{"compound": "cubic TlBr", "space_group": "Pm-3m", "method": "GGA-PBEsol", "calculated minimum direct band gap [eV]": 1.711, "measured": "smallest direct gap = 3.02 eV (CsCl structure, 4.2 K, X6+ to X6-)"}
{"compound": "rhombohedral MgGeN2", "space_group": "R3m", "method": "GW (G0W0 from PBE)", "calculated minimum direct band gap [eV]": 1.218, "measured": "MgGeN2 (Pna21): band gap = 4.28 eV (film, optical transmittance)"}
{"compound": "hexagonal diamond Si", "space_group": "P63/mmc", "system": "+1.5% biaxial strain in the (0001) plane", "method": "GW (G0W0 from LDA)", "calculated minimum direct band gap [eV]": 1.333, "measured": "unstrained Si (diamond, Fd-3m): smallest direct gap = 3.3 eV (300 K)"}
{"compound": "tetragonal CsBiO2", "space_group": "P4mm", "method": "HSE06@PBE", "calculated minimum direct band gap [eV]": 2.861}
{"compound": "tetragonal Ga2AlP3", "space_group": "I-4m2", "system": "at a pressure of 4 GPa", "method": "DFT-LDA", "calculated minimum direct band gap [eV]": 1.625}
{"compound": "tetragonal Si2CGe", "space_group": "I-42d", "system": "biaxially strained by +1.5% in the (100) plane, cell otherwise fixed", "method": "PBE0@PBE", "calculated minimum direct band gap [eV]": 1.712}
{"compound": "α-CsPbI3", "system": "at a pressure of 2 GPa", "method": "GW (G0W0 from PBE)", "calculated minimum direct band gap [eV]": 1.467}
{"compound": "trigonal ordered MoS0.5Se1.5", "space_group": "P-3m1", "method": "r2SCAN+D3(BJ)", "calculated minimum direct band gap [eV]": 1.473}
{"compound": "Ge2SbScTe5", "space_group": "P3m1", "system": "on the lattice of Ge2SbAlTe5", "method": "rVV10", "calculated minimum direct band gap [eV]": 0.408}
{"compound": "monoclinic HfSnO4", "space_group": "P2/c", "system": "cell parameters taken from HfTiO4", "method": "r²SCAN", "calculated minimum direct band gap [eV]": 4.460}
{"compound": "trigonal SnSSe", "space_group": "P-3m1", "system": "biaxially strained by +0.5% in the (0001) plane", "method": "DFT-LDA", "calculated minimum direct band gap [eV]": 0.848}
{"compound": "orthorhombic Ba2BiTaO6", "space_group": "Pmm2", "system": "cell parameters taken from Pb2BiTaO6", "method": "GGA-PBE", "calculated minimum direct band gap [eV]": 2.157, "measured": "Ba2BiTaO6 (R-3): band gap = 3.2 eV (film, 40 nm, optical absorption)"}